Calculated properties

tetragonal strontium tungstate, (101) facet, film 4.9 angstroms in thickness | HSE06 | theoretical smallest valence-to-conduction band gap at the same k-point 6.380 eV
molybdenum ditelluride [No. 187] | HSE12 | theoretical smallest valence-to-conduction band gap at the same k-point 1.613 eV | orientationally averaged effective hole mass (harmonic average) 0.732 m_0 [experimental value: MoTe2 (P63/mmc): smallest direct gap = 1.03 eV (room-temperature photoluminescence)]
lead diselenide [No. 205], (110) facet, film 10.1 angstroms in thickness | HSE12 | theoretical smallest valence-to-conduction band gap at the same k-point 1.753 eV
Tl2HgGeTe4 [I-42m], (100) surface, 12.5 Å film | AM05 | theoretical smallest valence-to-conduction band gap at the same k-point 0.770 eV
BaI2O6 [C2/c], (010) surface, 7.9 Å film | HSE06 | theoretical smallest valence-to-conduction band gap at the same k-point 5.038 eV
MgCd2O3 [No. 9] | GW (G₀W₀@r²SCAN) | theoretical smallest valence-to-conduction band gap at the same k-point 1.726 eV
K2HOBr [No. 11] | HISS+SOC | theoretical smallest valence-to-conduction band gap at the same k-point 5.749 eV
Pb5SnS6 [No. 10], (110) facet, film 10.8 angstroms in thickness | HSE06 | theoretical smallest valence-to-conduction band gap at the same k-point 1.157 eV
Ba2N2F [C2/c], (010) surface, 8.2 Å film | HSE06 | theoretical smallest valence-to-conduction band gap at the same k-point 0.560 eV
BeZnS2, (010) film, about 7 Å thick ({110} on the underlying cubic axes), with Te for the outermost S | HSEsol | theoretical smallest valence-to-conduction band gap at the same k-point 2.859 eV
ordered In0.6Ga0.4P [No. 119], (100) facet, film 4.0 angstroms in thickness | sX-LDA | theoretical smallest valence-to-conduction band gap at the same k-point 1.806 eV
BaRhO6I [No. 149], (11-20) facet, film 10.5 angstroms in thickness | LDA | theoretical smallest valence-to-conduction band gap at the same k-point 0.621 eV
CsBr2 [No. 139], (110) facet, film 10.3 angstroms in thickness | HISS+SOC | theoretical smallest valence-to-conduction band gap at the same k-point 3.527 eV
Pb3Sn2Se2Te3 [No. 12] | rSCAN | theoretical smallest valence-to-conduction band gap at the same k-point 0.393 eV
WMo2Se4Te2 [No. 8], 2D form, 1 ML | TASK | theoretical smallest valence-to-conduction band gap at the same k-point 1.523 eV
MgBe2P2 [No. 164] | HSE06 | theoretical smallest valence-to-conduction band gap at the same k-point 3.531 eV